Q: What does G₀W₀@r²SCAN give for Ba2ZnAs2 (Ibam) (gap: G0W0, wavelength: 589, thickness: 500)?
A: The theoretical G0W0 band gap used for the scissor correction of the spectrum is 1.40 eV.

Q: What does G₀W₀@r²SCAN give for Rb2TeSe4 (C2/m) (gap: G0W0, wavelength: 589, thickness: 500)?
A: The theoretical G0W0 band gap used for the scissor correction of the spectrum is 1.98 eV.

Task: estimate the G₀W₀@r²SCAN result for ZnSc2S4 (Fd-3m) (gap: G0W0, wavelength: 480, thickness: 500).
Answer: theoretical G0W0 band gap used for the scissor correction of the spectrum 2.05 eV
When it is measured, the optical gap is 2.1 eV (at 300 K, by optical measurement).

Task: estimate the G₀W₀@r²SCAN result for BaAlH5 (Pna21) (gap: G0W0, wavelength: 589, thickness: 500).
Answer: theoretical G0W0 band gap used for the scissor correction of the spectrum 4.72 eV

Task: estimate the G₀W₀@r²SCAN result for ZrCuSiAs-type LaZnAsO (P4/nmm) (gap: G0W0, wavelength: 808, thickness: 500).
Answer: theoretical G0W0 band gap used for the scissor correction of the spectrum 1.61 eV
When it is measured, the band gap is 1.5 eV (tetragonal ZrCuSiAs-type, quoted from earlier work).

Q: What does G₀W₀@r²SCAN give for LiSrP (P63/mmc) (gap: G0W0, wavelength: 589, thickness: 500)?
A: The theoretical G0W0 band gap used for the scissor correction of the spectrum is 2.54 eV.

Q: What does G₀W₀@r²SCAN give for spinel MgSc2Se4 (Fd-3m) (gap: G0W0, wavelength: 480, thickness: 500)?
A: The theoretical G0W0 band gap used for the scissor correction of the spectrum is 2.71 eV.
Measurements on MgSc2Se4 (Fd-3m) find a band gap of 2.3 eV (powder, optical absorption).

Task: estimate the G₀W₀@r²SCAN result for RbBe2PS (I4mm) (gap: G0W0, wavelength: 589, thickness: 500).
Answer: theoretical G0W0 band gap used for the scissor correction of the spectrum 3.40 eV

Q: What does G₀W₀@r²SCAN give for TiP2S6 (Fdd2) (gap: G0W0, wavelength: 589, thickness: 500)?
A: The theoretical G0W0 band gap used for the scissor correction of the spectrum is 2.62 eV.

Q: What does G₀W₀@r²SCAN give for YTh2SiN5 (Pna21) (gap: G0W0, wavelength: 589, thickness: 500)?
A: The theoretical G0W0 band gap used for the scissor correction of the spectrum is 2.98 eV.

Q: What does G₀W₀@r²SCAN give for rhombohedral cesium germanium chloride (R3m) (gap: G0W0, wavelength: 589, thickness: 500)?
A: The theoretical G0W0 band gap used for the scissor correction of the spectrum is 3.37 eV.

Q: What does G₀W₀@r²SCAN give for lanthanum tungsten nitride (LaWN3) (Pna21) (gap: G0W0, wavelength: 589, thickness: 500)?
A: The theoretical G0W0 band gap used for the scissor correction of the spectrum is 1.40 eV.
When LaWN3 (R3c) is measured, the band gap is 1.2 eV (powder).